Compound & Symmetry & System & experiment & Functional & Calculated smallest direct gap [eV] \\
\hline
wurtzite cadmium telluride & P6$_3$mc & - & CdTe (P63mc): band gap = 1.47 eV (film, UV-Vis absorption) & DFT-LDA & 0.672 \\
Sc2AlN3 & Immm & +3% biaxial strain in the (001) plane & - & GW (G₀W₀@PBE) & 2.846 \\
α-quartz-type carbon dioxide & - & pressure: 5 GPa & - & HSE06@PBE & 8.904 \\
YLuSc$_2$O$_6$ & P$\bar{6}$m2 & fixed LaYSc$_2$O$_6$ cell & - & r²SCAN0 & 5.803 \\
Na$_4$Au$_2$SbAs & Amm2 & (100) biaxial strain, ε = -0.75% & - & HSE06@PBE & 0.720 \\
Ag$_3$VO$_4$ (silver orthovanadate) & C2/c & (001) biaxial strain, ε = -2.25% & - & r²SCAN+rVV10 & 1.454 \\
In$_2$AlGaO$_6$ & R3 & (0001) biaxial strain, ε = -1.2% & - & HSE06@PBE & 3.721 \\
SnSi$_7$Ge$_8$ & P$\bar{4}$m2 & shear strain of +4.5% between the [001] and [100] directions & - & B3LYP & 1.358 \\
Cs$_2$BrI & P4/mmm & (001) biaxial strain, ε = -0.5% & - & DFT (PBE) & 3.757 \\
ZrSiO$_4$ (zirconium orthosilicate) & F$\bar{4}$3m & (110) biaxial strain, ε = -1% & - & GW (G₀W₀@PBEsol) & 7.166 \\
tetragonal strontium hafnate & - & - & SrHfO3 (Pnma): band gap = 6.1 eV (film, spectroscopic ellipsometry) & DFT (PBE) & 4.365 \\
CaPbHf2O6 & P4/mmm & - & - & HSE06 hybrid DFT & 4.177 \\